Computed values

Calculations on skutterudite RhAs₃ with BEEF-vdW yield a K_0 of 105 GPa. Experimentally, it has a bulk modulus of 130 GPa (skutterudite).
Calculations on LaB₆ [Pm-3m] with DFT-r2SCAN yield a K_0 of 181 GPa. In the lab, LaB6 (Pm-3m) shows a bulk modulus of 170 GPa (200 K, from elastic constants).
Calculations on Cd2SiO4 [Fddd] with r2SCAN+D3 yield a K_0 of 134 GPa. As measured, Cd2SiO4 (Fddd) has a bulk modulus of 119.5 GPa (thenardite structure, high-pressure structure refinement).
Calculations on 1T-TiSe₂ with BEEF-vdW yield a K_0 of 18 GPa.
With rVV10, we obtain for ThO₂ [Fm-3m] a K_0 of 186 GPa. As measured, it has a bulk modulus of 193 GPa (298 K).
Calculations on monoclinic NiNaO₂ with r2SCAN+D4, Reuss's bound, as under hydrostatic pressure yield a K_0 of 129 GPa. As measured, NiNaO2 (C2/m) has a bulk modulus of 119.6 GPa (monoclinic Jahn-Teller distorted layered, 290 K, high-pressure neutron powder diffraction).
With vdW-DF3-opt2, we obtain for orthorhombic OsB₂ [Pmmn] a K_0 of 318 GPa. In the lab, OsB2 (Pmmn) shows a bulk modulus of 365 GPa.
With revPBE+D3, we obtain for SnTi₂C MAX phase a K_0 of 156 GPa. Experimentally, SnTi2C (P63/mmc) has a bulk modulus of 152 GPa (211 MAX phase, hexagonal, powder, 300 K, high-pressure synchrotron XRD in DAC).
Calculations on ZrB₁₂ [Fm-3m] with r2SCAN, Reuss's bound at 300 K yield a K_0 of 229 GPa. Experiment gives ZrB12 (Fm-3m) a bulk modulus of 234 GPa (from elastic constants measured at low temperature).
Calculations on hausmannite (Mn₃O₄) with PBE+U, under hydrostatic pressure yield a K_0 of 115 GPa. Experiment gives Mn3O4 (I41/amd) a bulk modulus of 137 GPa (hausmannite, powder, isothermal, K' assumed 4, diamond anvil cell XRD).
Calculations on Sn₅Cu₆ [C2/c] with optB88-vdW yield a K_0 of 79 GPa. Measurements on it find a bulk modulus of 84.4 GPa (ultrasonic pulse-echo).
With BLYP, we obtain for Sr [Fm-3m] a K_0 of 11 GPa. As measured, Sr (Fm-3m) has a bulk modulus of 11.6 GPa (300 K).
Calculations on spinel Ga₂ZnO₄ with PBE0 yield a K_0 of 197 GPa. As measured, it has a bulk modulus of 233 GPa (spinel).
With DFT-HSE06, we obtain for AlB2-type MgB2 [P6/mmm] a K_0 of 154 GPa. As measured, it has a bulk modulus of 155 GPa (hexagonal MgB2 (AlB2 type), powder, 300 K, synchrotron x-ray diffraction in diamond anvil cell).
Calculations on monazite NdPO₄ with LAK yield a K_0 of 127 GPa. In experiments on it, the bulk modulus is 127 GPa (polycrystal).
Calculations on LiN₃ [C2/m] with r2SCAN0 yield a K_0 of 41 GPa. As measured, LiN3 (C2/m) has a bulk modulus of 19.1 GPa (equation of state).
Calculations on post-perovskite PtCaO₃ with vdW-DF3-opt2 yield a K_0 of 162 GPa.
With HSEsol, Reuss's bound, as under hydrostatic pressure, we obtain for rhombohedral Sb₂Te₃ a K_0 of 28 GPa. Experimentally, it has a bulk modulus of 36.1 GPa (alpha, rhombohedral, powder, equation of state from earlier experiments).
With r2SCAN+rVV10, we obtain for filled skutterudite Fe₄PrP₁₂ a K_0 of 169 GPa.
Calculations on Au [Fm-3m] with vdW-DF-cx yield a K_0 of 169 GPa. As measured, Au (Fm-3m) has a bulk modulus of 167 GPa (fcc, 298 K).
Calculations on NaCl-type CeS with PET-OMat, Reuss's bound at 300 K, on a structure that the potential relaxed and DFT didn't yield a K_0 of 70 GPa. Measurements on it find a bulk modulus of 82 GPa.
Calculations on C15 Cr₂Nb [Fd-3m] with BLYP yield a K_0 of 209 GPa. As measured, it has a bulk modulus of 229.4 GPa (experiment quoted from Chu et al. 1995).
Calculations on malayaite (SnCaSiO₅) with PET-OMat, Reuss's bound at 300 K, on a structure that the potential relaxed and DFT didn't yield a K_0 of 100 GPa.
With LAK, we obtain for Bi₄Ge₃O₁₂ [I-43d] a K_0 of 60 GPa.